gahnite (ZnAl2O4), based on the r2SCAN crystal structure | AFQMC, under hydrostatic pressure (remark: in a supercell of 14 atoms, carried to the infinite crystal by the RPA) | bulk elastic modulus: 226 GPa; vs observed: bulk modulus = 209 GPa (gahnite, single crystal, adiabatic, natural crystal, ultrasonic)
C54 TiSi2 (No. 70) | vdW-DF3-opt2 | lattice parameter a: 4.796 angstrom | cell parameter along the b axis: 8.240 angstrom | unit-cell edge length c: 8.537 angstrom; vs observed: a = 4.8, b = 8.27, c = 8.55 Å (quoted from Rosenkranz and Frommeyer, on the paper's own axes)
Ti2GeC MAX phase (No. 194) | LAK | lattice parameter a: 3.103 angstrom | unit-cell edge length c: 13.009 angstrom; vs observed: a = 3.078, c = 12.934 Å (298 K)
zinc-blende MnS | vdW-DF-cx | average volume per atom: 20 Å^3/atom; vs observed: volume = 21.95 Å³/atom (diffraction)
L12 TaRh3 (Pm-3m) | PET-MAD (a learned potential that was trained on r2SCAN), at its own relaxed structure and not DFT's | average volume per atom: 14 Å^3/atom; vs observed: volume = 14.38 Å³/atom (diffraction)
shandite-type Co3Sn2S2 | r2SCAN0 | μ_spin(Co): 1.40 μ_B; vs observed: ordered moment = 0.28 μB (for Co, roughly, at 8 K, by neutron diffraction, on co-aligned single crystals)
TlInP2Se6 (No. 2) | DFT-PBEsol | average volume per atom: 26 Å^3/atom; vs observed: volume = 26.06 Å³/atom (175 K, diffraction)
alpha-Fe2O3 | PBE+U | elastic constant C33: 276 GPa | elastic constant C44: 73.0 GPa | elastic constant C66: 82.1 GPa; vs observed: C33 = 299.2 GPa (single crystal, 298 K, ultrasonic), C44 = 85.3 GPa (hematite, single crystal, natural crystal, slightly imperfect), C66 = 93.5 GPa (hematite, single crystal)
CsYHgSe3 (Cmcm), on the r2SCAN+rVV10 structure | B3LYP | calculated smallest valence-to-conduction band separation at the same k-point: 2.67 eV; vs observed: band gap = 2.54 eV (single crystal, (001) face, single-crystal optical absorption)
B35 FeGe | r2SCAN+D3 | μ_spin(Fe): 2.28 μ_B; vs observed: ordered moment = 1.7 μB (hexagonal, for Fe, neutron diffraction)
YSAG (Y3Sc2Al3O12) | DFT (r2SCAN) | average volume per atom: 12 Å^3/atom; vs observed: volume = 11.55 Å³/atom (diffraction)
Ti2AlN (P63/mmc) | optB88-vdW | lattice parameter a: 2.993 angstrom | unit-cell edge length c: 13.591 angstrom; vs observed: a = 2.98, c = 13.61 Å (MAX phase)
fluorite-type AuGa2 | optB88-vdW | lattice parameter a: 6.237 angstrom; vs observed: a = 6.06 Å (C1 (fluorite or antifluorite type))
Ti2InC MAX phase | DFT (LDA) (remark: the same as without the splitting, since it is a metal in LDA) | highest zone-center phonon frequency with LO-TO splitting: 665 cm^-1
B2 NiGa (Pm-3m) | PBE0 | lattice parameter a: 2.882 angstrom; vs observed: a = 2.88 Å (CsCl type)
SeO2 (No. 135) | rVV10 | average volume per atom: 15 Å^3/atom; vs observed: volume = 14.65 Å³/atom (173 K, diffraction)
CaFeSi2O6 (C2/c) | r2SCAN+D3 | formation energy per atom: -2.8 eV/atom; vs observed: formation enthalpy = -2843.4 kJ/mol (hedenbergite, 298.15 K)
MnP-type PtGe (Pnma) | optB86b-vdW | lattice parameter a: 5.795 angstrom | cell parameter along the b axis: 3.728 angstrom | unit-cell edge length c: 6.129 angstrom; vs observed: a = 5.732, b = 3.701, c = 6.088 Å (diffraction, on the paper's own axes)
SiI4 (Pa-3) | PET-OMat (a learned potential that was trained on PBE), at its own relaxed structure and not DFT's | average volume per atom: 57 Å^3/atom; vs observed: volume = 42.98 Å³/atom (diffraction)
TbB4 (No. 127) | LAK | average volume per atom: 10 Å^3/atom; vs observed: volume = 10.22 Å³/atom (diffraction)
Cs2Cd3Te4 (No. 72) | revPBE | formation energy per atom: -0.8 eV/atom
rock-salt SmS (Fm-3m), 4f electrons in the valence | DFT-PBE | isotropic shear modulus: 41.5 GPa | tensile modulus (isotropic): 99.5 GPa | Poisson's ratio (polycrystalline average): 0.200 | elastic constant C11: 144 GPa | elastic constant C13: 10.7 GPa | elastic constant C33: 144 GPa; vs observed: shear modulus = 36.5 GPa (NaCl type, polycrystal), Young's modulus = 88.18 GPa (NaCl type, polycrystal), Poisson's ratio = 0.208 (NaCl type, polycrystal), C11 = 127 GPa (cubic)
Sr2Nb2O7 (No. 36) | hybrid DFT (HSE06) (remark: of the electrons alone, at long wavelengths) | RI: 2.02 | birefringence magnitude: 0.103; vs observed: refractive index = 2.16 (at 589 nm, middle principal value)
orthorhombic GdAlO3 | r2SCAN+D4 | lattice parameter a: 5.292 angstrom | cell parameter along the b axis: 7.426 angstrom | unit-cell edge length c: 5.236 angstrom; vs observed: a = 5.29, b = 7.44, c = 5.25 Å (powder XRD, on the paper's own axes)
Mo2BC (No. 63) | revPBE | elastic constant C33: 546 GPa | elastic constant C44: 169 GPa | elastic constant C66: 174 GPa
Cs2HgSn3S8 (No. 19) | LAK | lattice parameter a: 7.844 angstrom | cell parameter along the b axis: 12.614 angstrom | unit-cell edge length c: 18.339 angstrom; vs observed: a = 7.667, b = 12.341, c = 17.901 Å (293 K, diffraction, on the paper's own axes)
CsSc(SeO3)2 (No. 62) | rVV10 | formation energy per atom: -1.9 eV/atom
Ta (No. 229) | BLYP | net magnetization: 0.0 Bohr magnetons per atom
B2 NiAl (Pm-3m) | r2SCANh | isotropic shear modulus: 89.8 GPa | tensile modulus (isotropic): 231 GPa | Poisson's ratio (polycrystalline average): 0.287 | elastic constant C11: 248 GPa | elastic constant C12: 147 GPa | elastic constant C13: 147 GPa; vs observed: shear modulus = 71.5 GPa (B2, 298 K), Young's modulus = 206 GPa (B2), Poisson's ratio = 0.307, C11 = 212 GPa, C12 = 143 GPa (B2, single crystal, 298 K)
TiS3 (P21/m) | rVV10 (remark: without LO-TO splitting) | highest-frequency Γ mode without LO–TO splitting: 530 cm^-1; vs observed: highest zone-centre phonon = 559 cm⁻¹ (type B, Ag diatomic stretching mode, Raman scattering)
Ru2VGe (No. 225) | HSEsol | calculated bandgap energy: 0.0 eV
KAg2SbS3 (No. 2) | DFT-PBEsol | lattice parameter a: 6.682 angstrom | cell parameter along the b axis: 9.315 angstrom | unit-cell edge length c: 10.791 angstrom | interaxial angle alpha: 90.76 deg | β: 92.99 deg | interaxial angle gamma: 90.63 deg